Calculated properties

We ran DFT-PBE on U3IrSb4 (space group I-42d) and found that its cell volume per atom is 26 Å^3/atom.

When Eu3AuO6 (space group P-1) is calculated with DFT-r2SCAN, the cell volume per atom is 14 Å^3/atom. Experimentally, Eu3AuO6 (P-1) has a volume of 14.30 Å³/atom (diffraction).

We ran DFT-r2SCAN on LiScS2 (space group I4_1/amd) and found that its cell volume per atom is 18 Å^3/atom.

We ran DFT-r2SCAN on K3Ir2O7 (space group I4/mmm) and found that its cell volume per atom is 14 Å^3/atom.

When spinel ZnMn2O4 is calculated with DFT-r2SCAN, the cell volume per atom is 11 Å^3/atom. In experiments on it, the volume is 10.80 Å³/atom (diffraction).

We ran DFT-r2SCAN on Th2SbN2 (space group I4/mmm) and found that its cell volume per atom is 23 Å^3/atom. Experiment gives it a volume of 22.25 Å³/atom (diffraction).

We ran DFT-r2SCAN on Co3Be7Si2 (space group I4/mmm) and found that its cell volume per atom is 9 Å^3/atom.

When C11b MoSi2 is calculated with DFT-PBEsol, the cell volume per atom is 13 Å^3/atom. Measurements on it find a volume of 13.42 Å³/atom (diffraction).